Sc₂₃MoSe₂₄S₂₄ [P1], (010) surface plane by r²SCAN -> specific surface energy 0.30 J m-2
MgTa2O6 [P321] by HSE06 -> calculated direct band gap 5.15 eV, bandgap calculated with spin–orbit coupling (SOC) 5.12 eV [expt.: MgTa2O6 (P42/mnm): optical gap 4.28 eV (at an unstated temperature, from the absorption edge in transmission, on a single crystal)]
Si₃₉C₄₁ [P4̄], element: C by r2SCAN, with a core hole -> mean C 1s BE (with core hole) 281.67 eV, site-to-site spread in C 1s binding energy (max − min) 3.48 eV
NaZr₆C₂ [R3̄m], (0001) surface plane by r²SCAN -> specific surface energy 0.33 J m-2
Ag₅PbF₈ [I4̄] by r²SCAN -> mass per unit volume 7.65 g/cc, energy above the convex hull of competing phases 22 meV/atom, atomization energy per atom 3.19 eV per atom, D(E_F) 0.38 per eV per atom
In₈Al₈SbAs₁₅ [P222₁] by r2SCAN+rVV10 -> average volume per atom 25.6 A^3/atom
SrSi8As3 [C2/m] by r²SCAN -> G 25 GPa, Young modulus 65 GPa
Hf₄N₅ [I4/m] by r²SCAN -> bulk modulus B 228 GPa